DFT results

AlCu (R-3m), (11-20) surface, 8.3 Å film by vdW-DF => theoretical band gap 0.00 eV [expt.: bulk AlCu (C2/m): band gap 0 eV (metallic, no gap)]
chalcopyrite CdSiAs2 (I-42d), Ag substituting for Cd, 1 in 8 by MACE-MPA-0 (machine-learned potential) => substitution energy 0.65 eV
PbPTe3 (#148) by LDA => electron band mass 0.29 m0
GaTlTeSe (#40), substitutional phosphorus impurity at the selenium site (P(Se)) (site 2 of 2), 1 in every 8 substituted by PET-MAD-S 1.6 (machine-learned potential) => substitution energy 1.73 eV
zinc-blende GaP (F-43m), (110) surface, 9.6 Å film by HSE06@PBE => valence band maximum below the vacuum level 5.75 eV [expt.: ionisation energy 6.01 eV ((110) face)]
Fe6Mn (#12) by PBEsol => magnetic moment per atom 1.97 Bohr magnetons per atom
In4SbAs3 (#215), neutral arsenic monovacancy (V(As)), supercell size: 32 atoms by PBEsol => mean outward relaxation of the nearest neighbours around the defect -0.363 Å, maximum change in position of a host atom 0.590 Å
TiTa2C3 (#12), (100) face, film thickness 13.2 Å by PET-OMat-S (machine-learned potential) => E_surf 1.42 J m-2
TaNb3N4 (Imm2), (100) surface, 5.9 Å film by PET-MAD-S 1.6 (machine-learned potential) => E_surf 3.30 J m-2
AuCoZr4 (#97), neutral zirconium antisite on the cobalt site (Zr(Co)), 24-atom host supercell, chemical potentials taken from the elemental phases by PET-OMat-S (machine-learned potential) => defect formation enthalpy ΔHf 1.20 eV
Ni2Mo2W (#12), (100) face, film thickness 4.0 Å by PBE => density of states within about 0.2 eV of the Fermi energy 1.120 states/eV per atom
Li6GeMoO8 (#3), substitutional fluorine impurity at the oxygen site (F(O)) (next to 5 Li and 1 Mo), x_F = 12.5% by PBE => lattice parameter along the a axis 5.121 Å, b 5.976 Å, c 5.127 Å, average distance from the dopant site to its 6 nearest neighbors 2.138 Å, ΔV/V (per-atom volumes) 0.998 %
Cd4Se3S (#221), substitutional indium impurity at the cadmium site (In(Cd)) (next to 6 Se), x_In = 12.5% by PBE (remark: doubtful) => density of states within about 0.4 eV of the Fermi energy 0.098 states/eV per atom
TiZr2HfN4 (#10), substitutional sulfur impurity at the nitrogen site (S(N)) (next to 2 Hf, 1 Ti and 3 Zr), x_S = 6.25% by r2SCAN+SOC => density of states within about 0.4 eV of the Fermi energy 0.368 states/eV per atom
MoGeSi (#107), substitutional arsenic impurity at the germanium site (As(Ge)), 1 in every 9 substituted by SevenNet-0 (machine-learned potential) => substitution energy 0.20 eV
Ga2O3, thin film exposing the (100) face, about 12 Å thick, with indium in place of the outermost gallium by HSE06@PBE => valence band maximum below the vacuum level 7.88 eV